Simulation summary

Q: What does Boltzmann equation in r²SCAN+rVV10 give for NbSe₃Tl (P2₁2₁2₁, No. 19) (temperature: 300)?
A: The directionally averaged lattice thermal conductivity κL at 300 K from the r2SCAN phonon BTE is 0.74 W/(m K), the lattice thermal conductivity along the least conductive direction at 300 K (BTE, r2SCAN) is 0.35 W/(m K), the ratio of largest to smallest principal lattice thermal conductivity at 300 K from the phonon Boltzmann equation at the r²SCAN level is 4.27, the average phonon linewidth-to-frequency ratio at 300 K from the Boltzmann transport equation with r2SCAN is 5.00 % and the off-diagonal share of the lattice thermal conductivity at 300 K from r2SCAN Boltzmann transport is 18.00 %.

Q: What does HSE06 give for tellurium(IV) oxide (TeO₂) (P3₁21, No. 152)?
A: The high-frequency dielectric constant ε∞ is 4.20, the lowest zone-centre optical mode frequency is 113 cm-1 and the highest Γ-point phonon frequency including LO–TO splitting is 813 cm-1.
Experiment gives TeO2 (alpha, tetragonal paratellurite, P41212) an electronic permittivity of 5.38 (single crystal, along c, 300 K, FT-IR reflectance).

Q: What does HSE06 give for Al₂BeP₄Sn (I4̄, No. 82)?
A: The calculated VBM–CBM gap is 1.9 eV.

Task: estimate the HSE06 with spin-orbit coupling where it matters, averaged at 300 K result for tetragonal CuO₂Sr (remark: without spin-orbit coupling).
Answer: average hole effective mass (HSE06) 0.66 m0